Simulation summary

| Formula | Symmetry | expt. | Functional | Result |
|---|---|---|---|---|
| Zr18SnC17 | P-31m | - | DFT (r2SCAN) | magnetic moment 0.0 μB/atom |
| Ba<sub>4</sub>Nb<sub>12</sub>O<sub>19</sub> | #139 | - | DFT (r2SCAN) | surface energy of the lowest termination of the easiest face 0.61 J/m²; work function of the lowest termination of the easiest face 1.10 eV |
| Pt<sub>2</sub>Sc(1 1 8) | #141 | - | DFT (r2SCAN) | surface energy 1.9 J/m2 |
| HfMnO<sub>3</sub>(0001) | #161 | - | r2SCAN+U | surface energy 1.6 J/m2 |
| BiLa<sub>3</sub>N | #221 | - | r2SCAN+rVV10 | density 8.04 g/cm³; cohesive energy 5.19 eV/atom; states at Fermi level 0.79 per eV per atom |
| Ni<sub>6</sub>SbSn | #123 | - | DFT (r2SCAN) | formation energy -0.1 eV/atom |
| PdPtSb<sub>2</sub>Se<sub>2</sub> | #29 | - | r2SCAN+rVV10 | magnetic moment 0.0 μB/atom |
| rutile O<sub>2</sub>Pt | - | O2Pt (P-3m1): density = 10.2 g/cm³ | DFT (r2SCAN) | density 11.54 g/cm³; cohesive energy 4.37 eV/atom; states at Fermi level 0.274 per eV per atom |
| SSe<sub>2</sub>Ta<sub>7</sub> | #129 | - | r2SCAN+rVV10 | formation energy -0.5 eV/atom |
| La<sub>4</sub>N<sub>5</sub>Sc | #12 | - | DFT (r2SCAN) | density 6.43 g/cm³; energy above competing phases 123 meV/atom; cohesive energy 5.91 eV/atom |
| AsIn<sub>4</sub>P<sub>2</sub>Sb | #7 | - | r2SCAN+rVV10 | formation energy -0.3 eV/atom |
| CsLuN<sub>6</sub>Sc<sub>2</sub>Zr<sub>2</sub> | #194 | - | DFT (r2SCAN) | volume 14 Å³/atom |
| Bi<sub>2</sub>LaNaO<sub>2</sub>Ti<sub>2</sub> | #129 | - | a learned potential, on slabs that it relaxed and DFT didn't | mean surface energy of the equilibrium shape, from slabs that a learned potential relaxed and DFT didn't 0.56 J/m²; share of the equilibrium shape on its main form of face, from slabs that a learned potential relaxed and DFT didn't 60 %; flatness of the equilibrium shape, from slabs that a learned potential relaxed and DFT didn't 3.46; elongation of the equilibrium shape, from slabs that a learned potential relaxed and DFT didn't 1; sphericity of the equilibrium shape, from slabs that a learned potential relaxed and DFT didn't 0.72 |
| Ba7BiCu4Ir4O24 | P1 | - | r2SCAN+U | volume 13 Å³/atom |
| CdMg<sub>4</sub>Te<sub>5</sub> | #156 | - | r2SCAN+rVV10 | shear modulus 13 GPa; Young's modulus 35 GPa |
| Ba<sub>4</sub>Nb<sub>13</sub>O<sub>22</sub>Rb | #107 | - | DFT (r2SCAN) | volume 14 Å³/atom |
| CaMgGe2O6 | C2/c | - | a hybrid's calculation of manganese's light (HSE06 ΔSCF on r2SCAN+U's structure, scaled to measurement) | energy of Mn²⁺'s emission 1.87 eV |
| BiRu<sub>4</sub>Zr<sub>3</sub> | #229 | - | r2SCAN+rVV10 | shear modulus 51 GPa; Young's modulus 141 GPa |
| Ba3AuO4 | I4/mmm | - | r2SCAN+rVV10 | volume 19 Å³/atom |
| BaO<sub>6</sub>Pt<sub>2</sub>Sr | #11 | - | DFT (r2SCAN) | volume 15 Å³/atom |
| As<sub>2</sub>Ir<sub>2</sub>Sr(1 0 5) | #139 | - | r2SCAN+rVV10 | work function 3.4 eV |
| C<sub>2</sub>ScW | #194 | - | DFT (r2SCAN) | shear modulus 180 GPa; Young's modulus 442 GPa |
| As<sub>6</sub>KTe<sub>2</sub>Th<sub>3</sub>Y<sub>4</sub> | #194 | - | DFT (r2SCAN) | magnetic moment 0.0 μB/atom |
| GaAl3P4 | P21/c | - | r2SCAN+rVV10 | magnetic moment 0.0 μB/atom |